First-principles data

With HSE, we obtain for In2Hg3Se6 (R3, rhombohedral) a computed lowest direct bandgap of 0.95 eV.

With GGA-PBEsol, we obtain for a (10-10)-oriented wurtzite mercury selenide surface a surface energy of 0.17 J/m^2.

Calculations on TiS (P-6m2) with r²SCAN yield a modulus of rigidity (G) of 106.8 GPa and a tensile modulus of 259 GPa.

With r²SCAN, we obtain for EuNiIn4 (Cmcm) a magnetization M of 0.00 μB/atom.

With r²SCAN, we obtain for B2 MnV a mean atomic volume of 13.2 Å³ per atom. Experiment gives MnV (Pm-3m) a volume of 12.19 Å³/atom (diffraction).

With r²SCAN, we obtain for La2PbO2 (I4/mmm, tetragonal) a bulk modulus B of 54 GPa.

With HSE, we obtain for silver thiophosphate (I-42m, tetragonal) a formation energy per atom of -0.27 eV per atom.

With r²SCAN, we obtain for Pt6NiTi (P4/mmm, tetragonal) a magnetization M of 0.00 μB/atom.

Calculations on CuSrLi3N2 (Imma, orthorhombic) with HSE yield a computed band gap Eg of 1.11 eV.

With r²SCAN, we obtain for Sc2Sr2O5 (Ima2, orthorhombic) a density of 4.28 g/cm^3, an energy relative to the most stable decomposition products of 32 meV/atom and an energy of cohesion of 6.34 eV per atom.

With HSE, we obtain for tin sesquiselenide (P-3m1, trigonal) a computed band gap Eg of 0.00 eV.

Calculations on a (130)-oriented BiRaO2Cl surface (Cmcm, orthorhombic) with r2SCAN+rVV10 yield a surface energy of 0.48 J/m^2.

Calculations on a (101)-oriented diniobium carbide surface (Pnma, orthorhombic) with r²SCAN yield a surface energy of 2.89 J/m^2.

With r2SCAN+rVV10, we obtain for Cs2K4Zn2O5 (P42/mnm) (no spin) a density of 3.90 g/cm^3 and an energy of cohesion of 3.23 eV per atom.

With r2SCAN+U, we obtain for K2NiF4-type CoLaSrO4 (I4mm, tetragonal) a mean atomic volume of 12.7 Å³ per atom.

Calculations on Zr2CrS4 (C2/m, monoclinic) with r²SCAN yield a formation energy per atom of -1.58 eV per atom.